{"formula": "δ-AuSn", "sg": "P63/mmc", "xc": "DFT (PBEsol)", "intrinsic resistivity at 300 K [μΩ·cm]": 10.8, "expt.": "resistivity = 11.1 μΩ cm (298 K)"}
{"formula": "aluminium orthovanadate", "sg": "F-43m", "case": "(001)-plane biaxial strain: -1%", "xc": "HSE06+BSE", "binding energy E_bind of the lowest momentum-direct exciton [eV]": 2.830, "E_opt (first bright exciton) [eV]": 2.856}
{"formula": "CaCoRuGe2", "sg": "I-4m2", "xc": "PET-OMat-S (machine-learned potential)", "minimum optical phonon frequency ω_min at the Γ point (imaginary modes negative) [cm^-1]": 131.2}
{"formula": "SnCdTe2", "sg": "P3m1", "case": "with the lattice vectors of SnZnTe2", "xc": "r2SCAN+rVV10", "average nearest-neighbor distance ⟨d_NN⟩ [Å]": 2.782, "average distance from the Cd site to its 4 nearest neighbors [Å]": 2.727}
{"formula": "Ta2V3", "sg": "Fmmm", "case": "P = 12 GPa", "xc": "DFT (PBEsol)", "volume [Å³ per atom]": 14.1}
{"formula": "SnGeSTe", "sg": "R3m", "case": "(0001)-plane biaxial strain: +0.8%", "xc": "DFT (PBEsol)", "lattice parameter a [Å]": 4.141, "unit-cell parameter c [Å]": 20.33, "crystallographic density D_x [g/cm3]": 5.790, "average nearest-neighbor distance ⟨d_NN⟩ [Å]": 2.797, "minimum distance from S to its nearest neighbors [Å]": 2.752, "longest S bond length in the first coordination shell [Å]": 2.915}
{"formula": "NaFe2IO6", "sg": "R3", "xc": "SevenNet-0 (machine-learned potential)", "polycrystalline shear modulus in the Voigt-Reuss-Hill approximation [GPa]": 32.90, "VRH Young's modulus [GPa]": 85.74, "elastic stiffness constant C11 [GPa]": 148.6, "elastic stiffness constant C12 [GPa]": 80.04, "elastic stiffness constant C13 [GPa]": 31.68, "elastic stiffness constant C33 [GPa]": 100.3}
{"formula": "lanthanum sesquioxide", "sg": "Pnma", "xc": "B3LYP+SOC", "computed lowest direct bandgap [eV]": 4.518, "expt.": "La2O3 (C-form, Ia-3): optical gap = 5.6 eV (film, onset of strong absorption, UV absorption edge)"}
{"formula": "LiAgGa2Se4", "sg": "I-42m", "case": "with the lattice vectors of LiAgGa2S4", "xc": "DFT-LDA", "computed VBM–CBM gap [eV]": 1.23, "expt.": "unstrained Li0.5Ag0.5GaSe2 (alloy, I-42d): band gap = 2.2 eV"}
{"formula": "CoAl2Cu", "sg": "P4/mmm", "xc": "r2SCAN meta-GGA", "crystallographic density D_x [g/cm3]": 6.025, "average nearest-neighbor distance ⟨d_NN⟩ [Å]": 2.485, "mean interatomic distance between aluminum and its 12 nearest neighbouring atoms [Å]": 2.625}
{"formula": "Mg2ZnPb3Se3Te3", "sg": "Cm", "case": "with the lattice vectors of Mg2ZnCd3Se3Te3", "xc": "DFT (PBEsol)", "remark": "without LO-TO splitting", "top zone-centre optical mode [cm^-1]": 177}
{"formula": "ScMoN3", "sg": "Cmcm", "xc": "DFT (PBEsol)", "remark": "without LO-TO splitting", "top zone-centre optical mode [cm^-1]": 911}